First-principles data

Crystal  Symmetry  Case  experiment  Theory  Remark  Result
Pb2SnBr6  R-3m, rhombohedral  -  -  HSE06 hybrid DFT  -  calculated smallest direct gap 3.063 eV
tetraarsenic trisulfide (As4S3)  R-3m, rhombohedral  external pressure of 1.5 GPa  As4S3 (Pnma) at ambient pressure: highest zone-centre phonon = 368 cm⁻¹ (Raman)  r2SCAN+D3(BJ)  without LO-TO splitting  highest zone-center phonon frequency 341 cm⁻¹
Ba2Pd2SiGe5  Amm2, orthorhombic  +3.6% [010]/[100] shear strain  -  r2SCAN meta-GGA  -  lowest optical phonon at the zone centre (negative if imaginary) 79.00 cm⁻¹
Ga4Te3Se  Pm, monoclinic  +4.5% [100]/[010] shear strain  -  HSE06+D3(BJ)  -  lowest optical phonon at the zone centre (negative if imaginary) 49.47 cm⁻¹